Q: What does HSE06 give for a nanosheet of SnPbSSe?
A: The conduction band minimum below the vacuum level is 2.81 eV.

Task: estimate the PBEsol result for neutral Vac(N) in CuAu-ordered Al0.5Ga0.5N (32-atom cell).
Answer: mean radial displacement of the defect's first coordination shell (positive outward) -0.044 Å and largest host-atom relaxation distance 0.101 Å

Task: estimate the PBE result for a neutral Au-on-Mg antisite in Au3Mg2 (P-3m1) (30-atom cell, Mg-rich) (remark: doubtful: it includes the strain energy of another functional's geometry).
Answer: defect formation energy 1.57 eV

Q: What does r²SCANh give for ScGaAs2 (P3m1, trigonal)?
A: The theoretical bandgap energy is 1.76 eV.

Task: estimate the HSE06@PBE result for the (100) surface of Mg2Cd2HgTeSe4 (C2) (19.4 Å film) (remark: doubtful: the cells may differ in a second way, such as a distortion that only some of them made, so their differences needn't come from the stated change).
Answer: theoretical minimum direct band gap 1.777 eV

Task: estimate the MACE-MPA-0 (machine-learned potential) result for the (100) face of TiSi2-type titanium digermanide (6.2 Å film).
Answer: surface energy 1.47 J/m^2

Task: estimate the r²SCAN result for Se(S) in lanthanum copper oxysulfide (LaCuOS) (P4/nmm, tetragonal) (1 in 8).
Answer: a 3.989 Å, c-axis length 8.560 Å, avg. dopant–NN distance (4 neighbors) 2.537 Å and relative change in volume per atom 1.012 %

Task: estimate the PET-OMat-S (machine-learned potential) result for Ca8P2SbAsI4 (P-1, triclinic).
Answer: formation enthalpy -1.41 eV/atom

Task: estimate the PBE+D3(BJ) result for InAl2GaO6 (Cm) (remark: doubtful: it includes the strain energy of another functional's geometry).
Answer: excess enthalpy over a mechanical mixture of Cm InGa3O6 and Cm InAl3O6 3.067 meV atom⁻¹

Q: What does PBE give for the (110) face of CsCl-type ruthenium aluminide (6.3 Å film) (remark: doubtful: it includes the strain energy of another functional's geometry)?
A: The surface energy is 2.20 J/m^2.

Task: estimate the PBEsol result for KNaTaNbO6 (F-43m, cubic).
Answer: average electron effective mass 0.39 m_0

Q: What does optB88-vdW give for a nanosheet of LaYO2I2 (Imma, orthorhombic) (2 layers)?
A: The conduction band minimum below the vacuum level is 2.85 eV.

Task: estimate the PBEsol result for the (110) face of CeHfN2 (P4/mmm, tetragonal) (9.5 Å film).
Answer: theoretical bandgap energy 0.00 eV

Task: estimate the vdW-DF-C09 result for a nanosheet of rhombohedral germanium selenide (R3m, rhombohedral) (2 layers).
Answer: theoretical minimum direct band gap 1.459 eV
Measurements on GeSe (Pnma) find a smallest direct gap of 1.52 eV (nanostructure, 4 layers, diffuse reflectance).

Task: estimate the HSE06@PBE result for a sheet of stibnite Sb2S3 (Pnma) (3 layers).
Answer: conduction band minimum below the vacuum level 3.92 eV

Task: estimate the PBEsol result for neutral Vac(Li) (6-fold site) in Li4AgF5 (C2/m, monoclinic) (30-atom cell).
Answer: total spin magnetic moment of the cell 1 μB and maximum site-projected spin moment 0.193 μB

Task: estimate the PBEsol result for the (110) face of Ti5Te2Se2 (C2/m, monoclinic) (10.0 Å film).
Answer: workfunction 3.59 eV

Q: What does PBE give for a sheet of Cd4I3Br3Cl2 (remark: doubtful)?
A: The ionization potential is 6.63 eV.

Q: What does MACE-MPA-0 (machine-learned potential) give for the (100) face of ordered Mg0.8Zn0.2O (C2/m, monoclinic) (8.6 Å film)?
A: The surface energy is 2.62 J/m^2.

Q: What does LDA give for the (100) face of Ti3CN2 (C2/m, monoclinic) (4.5 Å film) (remark: doubtful: it includes the strain energy of another functional's geometry)?
A: The surface energy is 3.97 J/m^2.

Task: estimate the PBEsol result for the (010) face of ordered Ge0.5Si0.5O2 (Cmmm, orthorhombic) (15.3 Å film).
Answer: mean NN distance 1.802 Å, slab thickness between the outermost nuclei 14.64 Å and minimum distance between any two atoms 1.702 Å

Task: estimate the PET-MAD-S 1.6 (machine-learned potential) result for neutral Al(In) in AlIn3SbAs3 (R3m, rhombohedral) (32-atom cell, from the pure elements).
Answer: defect formation energy -0.29 eV

Task: estimate the SCAN result for VAl (P-6m2).
Answer: electronic DOS in a window of about ±0.4 eV centered on the Fermi energy 0.698 states/eV per atom

Task: estimate the PBE result for the (10-10) surface of hexagonal-diamond Ge (P63/mmc) (10.4 Å film, hydrogen-capped).
Answer: conduction band minimum below the vacuum level 3.36 eV

Task: estimate the r²SCAN result for YSc3Si6N8O6 (Cm, monoclinic) (remark: doubtful: it includes the strain energy of another functional's geometry).
Answer: excess enthalpy over a mechanical mixture of P-421m Y2Si3N4O3 and P-421m Sc2Si3N4O3 0.298 meV atom⁻¹

Q: What does rVV10 give for the (100) face of GeSc2Se2Te2 (Imm2, orthorhombic) (5.7 Å film)?
A: The conduction band minimum below the vacuum level is 4.21 eV.

Task: estimate the PBE result for the (010) face of Cd3SSeTe (Imm2, orthorhombic) (6.6 Å film).
Answer: ionization potential 5.37 eV

Task: estimate the PBE result for the (110) surface of ZrTi2N3 (I4/mmm) (4.4 Å film) (remark: doubtful: it includes the strain energy of another functional's geometry).
Answer: surface energy 1.26 J/m^2

Task: estimate the MACE-MPA-0 (machine-learned potential) result for Fe2Co3 (I4/mmm, tetragonal).
Answer: formation enthalpy -0.02 eV/atom

Q: What does PBE+D4 give for the (110) face of zinc selenide (ZnSe) (8.0 Å film)?
A: The ionization potential is 5.66 eV.
As measured, the (110) surface of ZnSe (F-43m) has an ionisation energy of 6.82 eV ((110) face).

Q: What does PBEsol give for Li2CdCl4 (Fd-3m, cubic)?
A: The formation enthalpy is -1.55 eV/atom.

Q: What does LDA give for rock-salt PbSe (Fm-3m)?
A: The V/N is 27.0 Å³ per atom.
In experiments on it, the volume is 28.45 Å³/atom (120 K, diffraction).